Simulation summary

compound & symmetry & system & method & remark & result & measured \\
\hline
tetragonal KCoMnAs$_2$ & I-4m2 & neutral cobalt vacancy (VCo), 25-atom simulation cell, with respect to the elemental phases & MACE-MPA-0 (machine-learned potential) & - & ΔE$_f$ 1.2 eV & - \\
monoclinic Sn$_3$S$_2$Se$_4$ & Cm & free-standing 2D crystal, 2 layers thick & DFT-LDA & doubtful & ionization potential (IP) 6.3 eV & - \\
tetragonal Cs$_2$SnBrClI$_4$ & I4mm & neutral native tin interstitial (Sn$_{i}$), 36-atom simulation cell, with respect to the elemental phases & GGA-PBEsol & doubtful & ΔE$_f$ -0.1 eV & - \\
beta-Bi$_2$Pd & - & bismuth-site tin (SnBi), -1.2% biaxial strain in the (001) plane, 1/18 doping & PBE+D3(BJ) & - & ΔE$_{sub}$ -0.2 eV & - \\
PtPd2 & I4/mmm & - & GGA-PBE & - & cell parameter a 2.788 Å; unit-cell edge length c 11.86 Å & - \\
(10-10) trigonal PtZnSn$_2$ surface & P-3m1 & slab thickness = 3.8 Å & GGA-PBEsol & - & E$_{vac}$ − E$_F$ 4.3 eV & - \\
(11-20) trigonal zinc silicon nitride surface & P3m1 & slab thickness = 7.7 Å & PET-MAD-S 1.6 (machine-learned potential) & - & surface formation energy 1.2 J m⁻² & - \\
HInO2 & Pmn21 & (100) surface, 8.2 Å film & HSE06@PBE & - & electron affinity (EA) 4.4 eV & - \\
CuZnO2 & P3m1 & N substituting for O (site 3 of 6), 1 in 18 & r2SCAN meta-GGA & - & cell parameter a 3.198 Å; unit-cell edge length c 15.59 Å; average of the 4 shortest interatomic distances from the doping site 1.909 Å; ΔV/V (per-atom volumes) -0.108 % & - \\
monoclinic MoSeTe & Cm & - & PET-OMAD-S+D3(BJ) (machine-learned potential) & - & isotropic shear modulus μ (Hill approximation) 42.77 GPa; VRH Young's modulus 106.3 GPa; Poisson's ratio ν$_H$ in the Hill approximation 0.243 & - \\
(10-10) hexagonal niobium carbide surface & P6$_3$/mmc & slab thickness = 5.4 Å & PET-MAD-S 1.6 (machine-learned potential) & - & surface formation energy 2.7 J m⁻² & NbC (Fm-3m): mean surface energy = 2.35 J/m² \\
(100) alpha-PbO2-type titanium dioxide surface & - & slab thickness = 9.1 Å & HSE06 hybrid DFT & - & computed bandgap energy 4.0 eV & TiO2 (Pbcn): optical gap = 3.18 eV (nanostructure, roughly, taken as an indirect gap, at an unstated temperature, by EELS and diffuse reflectance, on a nanocrystalline powder) \\
triclinic Ge$_{11}$Si$_3$ & P1 & germanium-site antimony (SbGe) (site 6 of 11), 1 out of 22 & GGA-PBE & doubtful: it includes the strain energy of another functional's geometry & ΔE$_{sub}$ 0.7 eV & - \\
monoclinic ordered CdBiS$_2$I$_{0.5}$Br$_{0.5}$ & Cm & - & GGA-PBEsol & - & volume per atom 25 A^3/atom & - \\
orthorhombic Ga$_3$PAs$_2$ & Imm2 & - & r2SCAN meta-GGA & - & computed maximum gap around the Fermi energy 1.470 eV; computed electronic gap between occupied and empty levels 1.470 eV & - \\
PdAuSn$_8$ & - & (010) surface slab, slab thickness of about 12 Å, indexed in the ordered cell, Sn atoms nearest the surface replaced with In & GGA-PBE & doubtful & average DOS within approximately ±0.2 eV of the Fermi level 0.407 states/eV per atom & - \\